| Crystal | Symmetry | Case | Theory | Result | observed |
|---|---|---|---|---|---|
| Ga₃Al₂As₃Sb₂ | I4̄m2 | - | PBE | lattice constant a 4.204 Å; lattice constant c 29.62 Å; density 4.640 g/cm³; mean distance to the nearest neighbour 2.547 Å; shortest distance between two atoms 2.520 Å | - |
| AlB2-type hafnium diboride | P6/mmm | Ga replacing B (Ga_{B}), 1/16 substitution | r²SCAN | lattice constant a 3.189 Å; lattice constant c 3.509 Å; change in volume per atom 4.505 % | - |
| SnSiO4 | P-421m | - | LDA | lattice constant a 4.436 Å; lattice constant c 5.913 Å; density 6.016 g/cm³; mean distance to the nearest neighbour 1.825 Å; shortest distance between two atoms 1.787 Å | - |
| PtPdSe₂S₂ | P2₁/c | - | rev-vdW-DF2 | lattice constant a 5.726 Å; lattice constant b 7.911 Å; lattice constant c 5.586 Å | - |
| BaAl₂B₂O₇ | R32 | - | PBEsol | lattice constant a 5.011 Å; lattice constant c 24.54 Å | a = 5.001, c = 24.378 Å |
| CdHgSTe | R3m | - | PBEsol | lattice constant a 4.370 Å; lattice constant c 21.43 Å; density 6.643 g/cm³; mean distance to the nearest neighbour 2.597 Å; shortest distance between two atoms 2.503 Å | - |
| GaAlNP | Pmm2 | Zn replacing Ga (Zn_{Ga}), 1/8 substitution | r²SCAN | lattice constant a 3.414 Å; lattice constant b 3.542 Å; lattice constant c 4.994 Å; mean distance from the doped site to its 4 nearest neighbours 2.219 Å; change in volume per atom -0.205 % | - |
| MoWS₄ | P6̄m2 | Al replacing W (Al_{W}), +1.6% biaxial strain in the (0001) plane, 1/4 doping | rev-vdW-DF2 | lattice constant a 3.219 Å; lattice constant c 12.19 Å; mean distance from the doped site to its 6 nearest neighbours 2.414 Å; change in volume per atom -0.840 % | - |
| In₅P₄As | R3m | - | LDA | lattice constant a 4.154 Å; lattice constant c 50.84 Å | - |
| SnSi₃C₂Ge₂ | P3m1 | In replacing Sn (In_{Sn}), 1/4 substitution | PBEsol | lattice constant a 3.582 Å; lattice constant c 12.16 Å; mean distance from the doped site to its 4 nearest neighbours 2.235 Å; change in volume per atom -0.254 % | - |
| Nb₂MnSi₆ | C222 | - | PBE | lattice constant a 4.628 Å; lattice constant b 8.215 Å; lattice constant c 6.531 Å; density 5.474 g/cm³; mean distance to the nearest neighbour 2.520 Å; shortest distance between two atoms 2.508 Å | - |
| TiSiO₄ (titanium orthosilicate) | Cmmm | Ga replacing Ti (Ga_{Ti}), 1/4 substitution | LDA | lattice constant a 6.177 Å; lattice constant b 6.240 Å; lattice constant c 2.769 Å; mean distance from the doped site to its 6 nearest neighbours 1.952 Å; change in volume per atom -0.322 % | - |
| Ba4Nb2O9 | P63/m | Ti substituting for Nb, 1 in 4 | PBEsol | lattice constant a 6.042 Å; lattice constant c 16.52 Å; mean distance from the doped site to its 3 nearest neighbours 1.842 Å; change in volume per atom -0.893 % | - |
| WSnTe₄ | Imma | - | r²SCAN | lattice constant a 7.389 Å; lattice constant b 8.808 Å; lattice constant c 12.03 Å; density 6.897 g/cm³; mean distance to the nearest neighbour 2.769 Å; shortest distance between two atoms 2.708 Å | - |
| Ga2BP3 | Pm | Zn substituting for Ga (site 4 of 4), 1 in 8 | PBE | lattice constant a 6.406 Å; lattice constant b 3.594 Å; lattice constant c 9.049 Å; mean distance from the doped site to its 4 nearest neighbours 2.305 Å; change in volume per atom -0.747 % | - |
| HYO₂ | Pmn2₁ | - | PBE | lattice constant a 3.508 Å; lattice constant b 4.873 Å; lattice constant c 5.494 Å; density 4.311 g/cm³; mean distance to the nearest neighbour 1.485 Å; mean distance from Y to its 6 nearest neighbours 2.309 Å | - |
| Al2Cu | P-3m1 | Mn substituting for Cu, 1 in 9 | r²SCAN | lattice constant a 2.817 Å; lattice constant c 6.252 Å; mean distance from the doped site to its 12 nearest neighbours 2.708 Å; change in volume per atom 0.361 % | - |
| LaAsO₄ (lanthanum arsenate) | I4₁/amd | - | PBE | lattice constant a 7.472 Å; lattice constant c 6.616 Å; density 4.996 g/cm³; mean distance to the nearest neighbour 1.849 Å; mean distance from La to its 8 nearest neighbours 2.523 Å | - |
| W4Mo | C2/m | - | PBEsol | lattice constant a 12.99 Å; lattice constant b 4.451 Å; lattice constant c 2.726 Å; density 17.69 g/cm³; mean distance to the nearest neighbour 2.724 Å; β of the conventional cell 98.02 ° | - |
| Zr4C3N | R-3m | B substituting for C (site 1 of 2), 8.33% B | PBE | lattice constant a 3.322 Å; lattice constant c 32.51 Å; mean distance from the doped site to its 6 nearest neighbours 2.369 Å; change in volume per atom 0.634 % | - |
| Cd₂HgSeTe₂ | P3m1 | - | PBEsol | lattice constant a 4.513 Å; lattice constant c 11.02 Å; density 6.487 g/cm³; mean distance to the nearest neighbour 2.729 Å; shortest distance between two atoms 2.640 Å | - |
| BaSrBi₆ | P4/mmm | - | PBEsol | lattice constant a 5.006 Å; lattice constant c 10.18 Å; density 9.625 g/cm³; mean distance to the nearest neighbour 3.534 Å; mean distance from Bi to its 12 nearest neighbours 3.560 Å | - |
| Hf₃ZrN₄ | Imm2 | Pb replacing Hf (Pb_{Hf}) (site 1 of 2), 16.7% Pb-doped | LDA | lattice constant a 3.169 Å; lattice constant b 10.93 Å; lattice constant c 5.480 Å; mean distance from the doped site to its 6 nearest neighbours 2.456 Å; change in volume per atom 5.468 % | - |
| Zr₂GeSiO₈ | I4̄ | - | PBEsol | lattice constant a 4.805 Å; lattice constant c 10.50 Å; density 5.630 g/cm³; mean distance to the nearest neighbour 1.790 Å; mean distance from Zr to its 8 nearest neighbours 2.200 Å | - |